Comparing methods with experiment: formation energy

### Zr2Ga (I4/mcm)
| source | value | notes |
|---|---|---|
| DFT-LDA | -0.535 eV/atom | calculated |
| DFT (PBE) | -0.471 eV/atom | calculated |
| vdW-DF-cx | -0.504 eV/atom | calculated |
| PBE0 | -0.526 eV/atom | calculated |
| r2SCAN meta-GGA | -0.53 eV/atom | calculated |
| measured | -160 kJ/mol, or -0.553 eV per atom | formation enthalpy, give or take 0.022, by direct synthesis calorimetry |
| measured | -160.2 kJ/mol, or -0.5535 eV/atom | formation enthalpy, powder, high-temperature direct synthesis calorimetry |

### PrMg3 (Fm-3m)
| source | value | notes |
|---|---|---|
| r2SCAN+rVV10 | -0.148 eV/atom | calculated |
| MACE-MPA-0 (machine-learned potential) | -0.12 eV/atom | calculated |
| r2SCAN meta-GGA | -0.15 eV/atom | calculated |
| measured | -46.7 kJ/mol, or -0.121 eV/atom | formation enthalpy |

### tetragonal FeSi2
| source | value | notes |
|---|---|---|
| HSE06 hybrid DFT | -0.035 eV/atom | calculated |
| DFT (PBEsol) | -0.509 eV/atom | calculated |
| DFT (PBE) | -0.386 eV/atom | calculated |
| DFT-LDA | -0.56 eV/atom | calculated |
| OFR2 | -0.334 eV/atom | calculated |
| measured | -77.8 kJ/mol, or -0.269 eV/atom | formation enthalpy, tetragonal |

### K2PtBr4 (P4/mmm)
| source | value | notes |
|---|---|---|
| rev-vdW-DF2 | -1.129 eV/atom | calculated |
| r2SCAN meta-GGA | -1.302 eV/atom | calculated |
| DFT-LDA | -1.366 eV/atom | calculated |
| DFT (PBEsol) | -1.234 eV/atom | calculated |
| DFT (PBE) | -1.145 eV/atom | calculated |
| measured | -923.4 kJ/mol, or -1.367 eV/atom | formation enthalpy |
| measured | -915.2 kJ/mol, or -1.355 eV/atom | formation enthalpy, 298.15 K, National Bureau of Standards selected thermochemical value |

### NiIn (P6/mmm)
| source | value | notes |
|---|---|---|
| BEEF-vdW | -0.158 eV/atom | calculated |
| measured | -47.3 kJ/mol, or -0.245 eV per atom | formation enthalpy, at 298 K |
| measured | -47.35 kJ/mol, or -0.2454 eV/atom | formation enthalpy, 298.15 K, experimental value quoted from Schmid |

### CoCl2 (R-3m)
| source | value | notes |
|---|---|---|
| DFT (PBE) | -0.614 eV/atom | calculated |
| measured | -326 kJ/mol, or -1.13 eV/atom | formation enthalpy, 298 K |
| measured | -77.8 kcal/mol, or -1.12 eV/atom | formation enthalpy, 298 K |

### CdCl2-type MnCl2
| source | value | notes |
|---|---|---|
| r2SCAN meta-GGA | -1.618 eV/atom | calculated |
| HSE06 hybrid DFT | -1.627 eV/atom | calculated |
| PBE0 | -1.637 eV/atom | calculated |
| DFT-LDA | -1.018 eV/atom | calculated |
| DFT (PBE) | -1.115 eV/atom | calculated |
| measured | -112 kcal/mol, or -1.62 eV/atom | formation enthalpy |
| measured | -115.2 kcal/mol, or -1.665 eV/atom | formation enthalpy, CdCl2 type, 298 K |

### anglesite (PbSO4) (Pnma)
| source | value | notes |
|---|---|---|
| SCAN | -1.574 eV/atom | calculated |
| HSE06 hybrid DFT | -1.481 eV/atom | calculated |
| r2SCAN meta-GGA | -1.587 eV/atom | calculated |
| vdW-DF2 | -1.487 eV/atom | calculated |
| PBE0 | -1.493 eV/atom | calculated |
| measured | -919.94 kJ/mol, or -1.5891 eV/atom | formation enthalpy, anglesite, 298 K |
| measured | -918.4 kJ/mol, or -1.586 eV/atom | formation enthalpy, BaSO4 type, 298 K |